At the GFN1-xTB (tight binding) level, C1 Si3 in R3m, rhombohedral (under an applied pressure of 15 GPa) (remark: doubtful: it relaxed to a cell whose proportions differ from the given one's by over 8%) shows a volume of 14.6 Å³ per atom.
At the GGA-PBEsol level, Bi1 Ga1 In2 Li4 in R-3m, rhombohedral shows a volume of 19.0 Å³ per atom.
At the PET-MAD-S 1.6 (machine-learned potential) level, ZnSiP2 in Ama2 shows a volume of 19.0 Å³ per atom.
According to Tersoff (force field), BC8 Ge (-3% (111) biaxial strain) has a volume of 20.2 Å³ per atom. Experiment gives unstrained Ge (Fd-3m) a volume of 22.64 Å³/atom (298 K, diffraction).
At the vdW-DF-cx level, TiWO5 in I4mm (at 6 GPa) shows a volume of 16.7 Å³ per atom.
According to MACE-MPA-0 (machine-learned potential), Al2 B2 O7 Sr1 in R32, rhombohedral has a volume of 14.3 Å³ per atom. When it is measured, the volume is 13.84 Å³/atom (diffraction).
At the GGA-PBEsol level, As1 Nb3 P2 in Cm, monoclinic (+3% (001) biaxial strain) shows a volume of 16.6 Å³ per atom.
At the PET-OMat-S (machine-learned potential) level, wurtzite CdTe in P6_3mc, hexagonal shows a volume of 36.4 Å³ per atom. Measurements on CdTe (F-43m) find a volume of 34.01 Å³/atom (diffraction).
According to GGA-PBEsol, TiSe in Pnma (+2.4% uniaxial strain along [100]) has a volume of 16.9 Å³ per atom. Experimentally, unstrained TiSe (Pnma) has a volume of 17.56 Å³/atom (diffraction).
According to r²SCAN, Ga1 P3 Y2 in P-6m2, hexagonal has a volume of 21.4 Å³ per atom.
According to GGA-PBE, ordered Si0.5Sn0.5 in R-3m, rhombohedral has a volume of 28.1 Å³ per atom.
At the GGA-PBE level, Mn3Co5C2 in P4/mbm shows a volume of 10.2 Å³ per atom.
At the MS2 level, 2H-ZnSe (+1.5% (0001) biaxial strain) shows a volume of 23.1 Å³ per atom. When unstrained ZnSe (P63mc) is measured, the volume is 22.39 Å³/atom (diffraction).
According to MACE-MPA-0+D3(BJ) (machine-learned potential), bulk Janus 3R-MoSSe (uniaxial strain ∥ [11-20]: +2%) has a volume of 18.9 Å³ per atom.
According to MACE-MPA-0 (machine-learned potential), Co2 F1 N1 in P-4m2, tetragonal (under an applied pressure of 5 GPa) (remark: doubtful: it relaxed to a cell whose proportions differ from the given one's by over 8%) has a volume of 12.7 Å³ per atom.
According to GGA-PBEsol, B2 MnPt in Pm-3m (remark: not the ground state) has a volume of 14.6 Å³ per atom. In the lab, MnPt (P4/mmm) shows a volume of 14.66 Å³/atom (diffraction).
According to SevenNet-0 (machine-learned potential), Bi1 Na1 Te2 in R-3m, rhombohedral has a volume of 33.5 Å³ per atom.
At the GGA-PBEsol level, Al1 O4 Ta1 in P-4m2, tetragonal shows a volume of 9.8 Å³ per atom. Experiment gives Al1 O4 Ta1 (C2/m) a volume of 11.73 Å³/atom (diffraction).
According to SevenNet-0+D3(BJ) (machine-learned potential), Cd4 Se1 Te5 Zn2 in Pmm2, orthorhombic (+2.4% (010) biaxial strain) has a volume of 32.0 Å³ per atom.
According to DFT-LDA, L10 PtZn (-1% (001) biaxial strain) has a volume of 13.5 Å³ per atom. In experiments on unstrained PtZn (P4/mmm), the volume is 14.40 Å³/atom (diffraction).
At the GGA-PBEsol level, C2 Mo1 Nb1 in P4/mmm, tetragonal shows a volume of 10.6 Å³ per atom.
At the PET-OMAD-S (machine-learned potential) level, ZrPbS in P4/nmm (-1.5% biaxial strain in the (001) plane) shows a volume of 20.9 Å³ per atom.
At the DFT-LDA level, vacancy-ordered double perovskite K2PtBr6 (-1.5% (001) biaxial strain) shows a volume of 27.3 Å³ per atom. In the lab, unstrained K2PtBr6 (Fm-3m) shows a volume of 30.80 Å³/atom (diffraction).
According to GGA-PBE, Ag5 Au3 in Pm, monoclinic has a volume of 18.1 Å³ per atom.
At the MACE-MPA-0 (machine-learned potential) level, C4 Si3 Zr1 in P3m1, trigonal shows a volume of 12.0 Å³ per atom.
According to GFN1-xTB (tight binding), C2 N5 Ti7 in C2/m, monoclinic (C2/m ordered phase, 48% dissimilar pairs) has a volume of 9.4 Å³ per atom.
At the GGA-PBE level, ZnV2O6 in C2 (+0.8% biaxial strain in the (001) plane) (remark: doubtful: this method may have relaxed the cell to another structure than the given one) shows a volume of 14.5 Å³ per atom.
At the PET-OMAD-S (machine-learned potential) level, ordered In0.8Al0.2P0.2As0.8 in Cm, monoclinic shows a volume of 26.4 Å³ per atom.
At the rev-vdW-DF2 level, Al2 Ge2 S3 Se2 in P3m1, trigonal shows a volume of 20.2 Å³ per atom.
At the PW91 level, Ba2 La1 O6 Sb1 in C2/m, monoclinic (under an applied pressure of 12 GPa) shows a volume of 15.3 Å³ per atom.
According to SevenNet-0 (machine-learned potential), Mn1 Mo1 P3 Ta1 in R3, rhombohedral has a volume of 13.8 Å³ per atom.
According to BLYP, ordered Ga0.4Al0.6P0.4As0.6 in Cm, monoclinic has a volume of 23.9 Å³ per atom.